Calculated properties

formula	symmetry	functional	remark	K/G	longitudinal sound velocity vL [km/s]	vt [km/s]	mean sound speed [km/s]	Debye temperature [K]	minimum lattice thermal conductivity [W/(m·K)]	experimental value
ScZrPd	P4mm	DFT (r2SCAN)	metallic, and in good metals electrons carry most of the heat	2.70	4.75	2.37	2.66	292	0.72	-
CrRh9Pt2	P4/mmm	DFT (r2SCAN)	metallic, and in good metals electrons carry most of the heat	1.82	5.77	3.25	3.61	447	1.2	-
x-dicalcium silicate	P2_1/c	DFT (r2SCAN)	-	2.98	6.25	3.01	3.38	416	1.2	-
Ba3MgZn2	P4/mmm	DFT (r2SCAN)	metallic, and in good metals electrons carry most of the heat	1.45	3.01	1.80	2.00	179	0.34	-
SmPdCd	P-62m	DFT (r2SCAN)	metallic, and in good metals electrons carry most of the heat	3.45	3.61	1.65	1.86	197	0.49	-
LaNiAl4Ge2	R-3m	DFT (r2SCAN)	metallic, and in good metals electrons carry most of the heat	1.53	5.92	3.50	3.88	429	0.99	-
PdRh2Te4	C2/m	DFT (r2SCAN)	metallic, and in good metals electrons carry most of the heat	2.60	3.77	1.90	2.13	223	0.52	-
Sc2Rh5P2	P4/mmm	DFT (r2SCAN)	metallic, and in good metals electrons carry most of the heat	2.05	6.14	3.34	3.72	451	1.2	-
NiCuGa	Cm	DFT (r2SCAN)	metallic, and in good metals electrons carry most of the heat	4.36	4.95	2.07	2.34	306	0.97	-
Co3Ir	Cmmm	DFT (r2SCAN)	metallic, and in good metals electrons carry most of the heat	1.92	5.34	2.96	3.30	428	1.2	-
Sc2Ti2SbAs	I4mm	DFT (r2SCAN)	metallic, and in good metals electrons carry most of the heat	1.63	5.82	3.38	3.75	415	0.97	-
Sc4Pd5In	P4/mmm	DFT (r2SCAN)	metallic, and in good metals electrons carry most of the heat	3.20	4.75	2.23	2.51	286	0.75	-
Sc3Ni4Zn	R-3m	DFT (r2SCAN)	metallic, and in good metals electrons carry most of the heat	3.29	5.28	2.46	2.77	338	0.95	-
Cu6Ag	I4/mmm	DFT (r2SCAN)	metallic, and in good metals electrons carry most of the heat	3.30	4.73	2.20	2.48	319	0.95	-
Cu6InSn	Pmm2	DFT (r2SCAN)	metallic, and in good metals electrons carry most of the heat	2.79	4.48	2.20	2.48	306	0.85	-
GeRuS	Pmn2_1	DFT (r2SCAN)	-	1.43	6.41	3.86	4.27	505	1.2	-
VNi4Pd	F-43m	DFT (r2SCAN)	metallic, and in good metals electrons carry most of the heat	1.97	6.19	3.41	3.80	499	1.4	-
Ba2Pb	Pnma	DFT (r2SCAN)	-	1.87	2.43	1.36	1.51	126	0.23	-
BaGaSn2	P2_1/m	DFT (r2SCAN)	metallic, and in good metals electrons carry most of the heat	2.51	3.22	1.64	1.84	176	0.37	-
PtSbSe4	C2/m	r2SCAN+rVV10	metallic, and in good metals electrons carry most of the heat	2.36	2.93	1.53	1.71	176	0.40	-
Sn(BF4)F	Cc	r2SCAN+rVV10	-	2.02	3.00	1.64	1.83	226	0.60	-
HfZrTiNi4As4	Pm	DFT (r2SCAN)	metallic, and in good metals electrons carry most of the heat	2.13	5.38	2.89	3.23	385	1.0	-
RbK2PdF5	P4/mbm	DFT (r2SCAN)	-	2.10	3.66	1.98	2.21	252	0.62	-
La5SeS4	Immm	r2SCAN+rVV10	metallic, and in good metals electrons carry most of the heat	2.09	4.89	2.64	2.95	297	0.65	-
C10H8CdN2O2S2	P2_1/c	r2SCAN+rVV10	-	2.20	3.74	1.99	2.22	302	0.89	-
CaMgAuIn	Cmc21	DFT (r2SCAN)	metallic, and in good metals electrons carry most of the heat	2.12	3.73	2.01	2.24	233	0.53	-
Mg3TiAu4	Pmmm	DFT (r2SCAN)	metallic, and in good metals electrons carry most of the heat	2.70	3.76	1.87	2.10	241	0.62	-
NiGa4	Im-3m	DFT (r2SCAN)	metallic, and in good metals electrons carry most of the heat	2.16	4.70	2.51	2.81	326	0.82	-
ScNiPdAl	F-43m	DFT (r2SCAN)	metallic, and in good metals electrons carry most of the heat	2.80	5.63	2.77	3.11	377	1.0	-
tin monoxide	Pmn2_1	r2SCAN+rVV10	-	1.38	2.65	1.61	1.78	199	0.46	SnO (P4/nmm): Debye temperature = 335 K (polycrystal, from elastic constants, ultrasonic pulse-echo speeds of sound)
HfPdZnIn	F-43m	DFT (r2SCAN)	metallic, and in good metals electrons carry most of the heat	3.86	4.04	1.77	2.00	230	0.63	-
HoCu3Fe4O12	Im-3	r2SCAN+U	-	2.08	7.36	3.99	4.45	616	1.8	-